First-principles data

r2SCAN+rVV10 gives Ti2CF2 (P-3m1) a V/N of 11.1 Å3/atom. G0W0 with spin-orbit coupling gives Cs2AuF (Pmmm) a calculated VBM–CBM gap of 2.80 eV. DFT (r2SCAN) predicts that RbInClF3 (Cmcm) has a V/N of 21.6 Å3/atom. DFT (r2SCAN) predicts that Be2SiS4 (I-42m) has a r2SCAN product of volumetric thermal expansion coefficient and isothermal bulk modulus at 300 K of 1.45 MPa/K and a relaxation strength for thermoelastic damping (TED) at 300 K from r2SCAN of 5.22 parts per thousand. r2SCAN+D4 with independent particles and HSE06's gap predicts that GaTeCl (Pmn2_1) has an Abbe number V_d of 10.7. hybrid DFT (HSE06) gives CsLuO2 (P63/mmc) a calculated direct band gap of 4.44 eV, a calculated density of 7.97 g/cc and an energy relative to competing phases of 12 meV/atom. Measurements on CsLuO2 (phase not stated) find a density of 7.8 g/cm³. r2SCAN+rVV10 predicts that Cs3BeI5 (I4/mcm) has a calculated density of 4.35 g/cc, an energy relative to competing phases of 0 meV/atom and an E_coh of 2.95 eV per atom. DFT (r2SCAN) predicts that Ca3Ga2Ti3O12 (Ia-3d) has a high-frequency dielectric constant ε_∞ of 3.86, a lowest Γ-point optical vibrational wavenumber of 112 1/cm and a highest phonon frequency at Γ with the non-analytical term correction of 862 1/cm. r2SCAN+rVV10 gives KBS2 (R-3c) a V/N of 24.0 Å3/atom. Experimentally, it has a volume of 24.41 Å³/atom (diffraction). r2SCAN+rVV10 predicts that Lu4PbC2Sb (P-6m2) has an E_f of -0.79 eV per atom. r2SCAN+rVV10 gives AlHf2SbTe2 (P-4m2) a net spin moment of 0.00 μ_B/atom. r2SCAN+D4 gives Ag2HgSI2 (Cmc21) a net spin moment of 0.00 μ_B/atom. hybrid DFT (HSE06) gives Yb2ThS4 (I-42d) a calculated direct band gap of 1.78 eV. hybrid DFT (HSE06) gives Cd3TeO6 (R3) a net spin moment of 0.00 μ_B/atom. PBEsol, from the optical spectrum gives Sn3TaS8 (P-3m1) (wavelength: 633, thickness: 200) a free-carrier plasma frequency ω_p of 2.07 eV. hybrid DFT (HSE06) gives CsK2BiF6 (Pmmm) a calculated VBM–CBM gap of 5.84 eV. r2SCAN+rVV10 predicts that Rb2AgBiBr6 (I4/m) has a minimum optical vibrational frequency of 14 1/cm, a highest phonon frequency at Γ with the non-analytical term correction of 179 1/cm and a ν(Rb) for oscillation in unison with its own images of 56 1/cm. DFT (r2SCAN) predicts that LaCuSb2 (P4/nmm) has a resistivity ρ at 300 K of 41.7 μΩ cm. DFT (r2SCAN) predicts that LiSi2P3 (Imm2) has a V/N of 19.0 Å3/atom. DFT (r2SCAN) predicts that NaSi2BO6 (I41/a) has a calculated density of 2.63 g/cc, an energy relative to competing phases of 32 meV/atom and an E_coh of 6.15 eV per atom. DFT (r2SCAN) predicts that BiTaO4 (C2/c) has a shear modulus of 62 GPa and an E of 163 GPa. DFT (r2SCAN) gives KAlBr4 (I4_1/a) a V/N of 34.0 Å3/atom. DFT-PBE predicts that KAuCd4As2 (R-3m) has a V/N of 27.3 Å3/atom. DFT (r2SCAN) predicts that α-Pb3V2O8 has a net spin moment of 0.00 μ_B/atom. DFT (r2SCAN) gives TaSbAs (C2/m) an E_f of -0.29 eV per atom. DFT (r2SCAN) predicts that Rb2Mo3O10 (C2/c) has a total (electronic + ionic) dielectric constant of 7.7. DFT-PBEsol gives K2Al2Sb2O7 (R-3m) an E_f of -2.14 eV per atom. DFT (r2SCAN) gives Na3VS4 (I-43m) a V/N of 21.7 Å3/atom. As measured, Na3VS4 (P-421c) has a volume of 22.65 Å³/atom (293 K, diffraction). DFT-PBE gives Pt2ZnAl2Si (P-4m2) a V/N of 17.1 Å3/atom. DFT-PBEsol predicts that TcRh5 (P4/mmm) has a ρ(300 K) for 8 nm × 8 nm wire of 11.5 μΩ cm. hybrid DFT (HSE06) predicts that Na3LuTiO5 (C2) has a calculated direct band gap of 5.48 eV, a calculated density of 5.12 g/cc and an energy relative to competing phases of 59 meV/atom. DFT (r2SCAN) predicts that Hf2AuBe2 (I4/mmm) (remark: the magnetic order is undecided) has a net spin moment of 0.38 μ_B/atom.